| Compound | Symmetry | Functional | Remark | Heat of formation [eV per atom] | experiment |
|---|---|---|---|---|---|
| Ti5Ge3Se | P6_3/mcm | r2SCAN | - | -0.79 | - |
| Zn2Pb3S2Te3 | Imm2 | PBEsol+SOC | - | -0.21 | - |
| SiSe2 | P63/mmc | RPA@r²SCAN | doubtful: it includes the strain energy of another functional's geometry | 0.07 | SiSe2 (Ibam): formation enthalpy -180 kJ/mol (298 K, thermochemical tables) |
| TaPtBr6 | C2/m | SevenNet-0 (machine-learned potential) | doubtful: it includes the strain energy of another functional's geometry | -0.66 | - |
| Bi3Ba4LiO12 | Im-3m | SevenNet-0 (machine-learned potential) | - | -1.84 | - |
| RuTa5Ge2 | P-4m2 | MACE-MPA-0 (machine-learned potential) | - | -0.25 | - |
| Pt4BaO8 | R-3m | HSE06 | doubtful: it includes the strain energy of another functional's geometry | -0.67 | - |
| C6Cl3F3 | C2/c | rev-vdW-DF2 | - | -0.50 | - |
| YHI2 | P6_3/mmc | HSE06+D3(BJ) | doubtful: it includes the strain energy of another functional's geometry | -1.66 | - |
| CsBrI6 | R-3m | r2SCAN | - | -0.67 | - |
| CoCu2Nb | P4/mmm | r2SCAN | - | 0.22 | - |
| In6Se3S2 | R-3m | r2SCAN | - | -0.53 | - |